When a freestanding sheet of SnS2 (-1.2% biaxial strain in its plane) is calculated with GGA-PBEsol (remark: without LO-TO splitting), the top zone-centre optical mode is 365 1/cm. We ran GGA-PBEsol on Ba2Pd6GaAs (R-3m) (remark: without LO-TO splitting) and found that its top zone-centre optical mode is 289 1/cm. When Sn3GeSi10 (R3m) is calculated with PET-MAD-S 1.6 (machine-learned potential) (remark: without LO-TO splitting), the top zone-centre optical mode is 493 1/cm. We ran HSE on YSn3N4 (P6_3/mmc) (remark: without LO-TO splitting) and found that its top zone-centre optical mode is 635 1/cm. When Ba2ZrGeO6 (P4/mmm) is calculated with rigid-ion Morse (force field) (remark: without LO-TO splitting), the top zone-centre optical mode is 862 1/cm. When wurtzite ZnS (P63mc) (+3% biaxial strain in the (11-20) plane) is calculated with Stillinger-Weber (force field) (remark: without LO-TO splitting), the top zone-centre optical mode is 460 1/cm. In experiments on unstrained ZnS (F-43m), the highest zone-centre phonon is 277 cm⁻¹ (Raman scattering at room temperature). When Pb4PtS2Se3 (R3m) is calculated with PET-OMat-S (machine-learned potential) (remark: without LO-TO splitting), the top zone-centre optical mode is 201 1/cm. When LuScSb (I4/mmm) is calculated with r²SCAN (remark: without LO-TO splitting), the top zone-centre optical mode is 249 1/cm. We ran PET-OMat-S (machine-learned potential) on FePtPdNi5 (P4/mmm) (remark: without LO-TO splitting) and found that its top zone-centre optical mode is 271 1/cm. We ran SevenNet-0 (machine-learned potential) on Fe6GaAl (P4/mmm) (remark: without LO-TO splitting) and found that its top zone-centre optical mode is 323 1/cm. We ran PET-OMat-S (machine-learned potential) on chalcopyrite LiInS2 (I-42d) (remark: without LO-TO splitting) and found that its top zone-centre optical mode is 356 1/cm. Measurements on LiInS2 (Pna21) find a highest zone-centre phonon of 400 cm⁻¹ (at room temperature, by infrared reflectivity, on a single crystal). We ran rigid-ion Morse (force field) on Ba3Sc4O9 (R-3) (remark: without LO-TO splitting) and found that its top zone-centre optical mode is 835 1/cm. When Al3As2Sb (Immm) is calculated with MACE-MPA-0 (machine-learned potential) (remark: without LO-TO splitting), the top zone-centre optical mode is 269 1/cm. We ran GGA-PBEsol on Ba2BiTaO6 (C2/m) (+2% uniaxial strain along [100], other dimensions held) (remark: without LO-TO splitting) and found that its top zone-centre optical mode is 747 1/cm. When SrPd3Au2 (P6/mmm) is calculated with PET-OMat-S (machine-learned potential) (remark: without LO-TO splitting), the top zone-centre optical mode is 213 1/cm. We ran HSE on Ta4Mo3Ir (Pmmm) (remark: without LO-TO splitting) and found that its top zone-centre optical mode is 256 1/cm. When Mg4IrPtAl2 (P-6m2) is calculated with PET-OMAD-S (machine-learned potential) (remark: without LO-TO splitting), the top zone-centre optical mode is 345 1/cm. We ran PET-OMAD-S (machine-learned potential) on GaAl4P4Bi (R3m) (remark: without LO-TO splitting) and found that its top zone-centre optical mode is 445 1/cm. When RbK4CuSb2 (R-3m) is calculated with PET-MAD-S 1.6 (machine-learned potential) (remark: without LO-TO splitting), the top zone-centre optical mode is 240 1/cm. When Ir3Pt4Cu (P4/mmm) is calculated with GGA-PBEsol (remark: without LO-TO splitting), the top zone-centre optical mode is 225 1/cm. When Sr2CaB2Se6 (C2/m) is calculated with PET-OMat-S (machine-learned potential) (remark: without LO-TO splitting), the top zone-centre optical mode is 732 1/cm. We ran MACE-MPA-0 (machine-learned potential) on Sr3Cu2Zn2Sb4 (P-3m1) (remark: without LO-TO splitting) and found that its top zone-centre optical mode is 165 1/cm. We ran MACE-MPA-0 (machine-learned potential) on TaTi3O8 (R-3) (remark: without LO-TO splitting) and found that its top zone-centre optical mode is 682 1/cm. When delta-TiH2 (Fm-3m) (+2% uniaxial strain along [110], other dimensions held) is calculated with GGA-PBEsol (remark: doubtful: the cells may differ in a second way, such as a distortion that only some of them made, so their differences needn't come from the stated change; without LO-TO splitting), the top zone-centre optical mode is 1308 1/cm.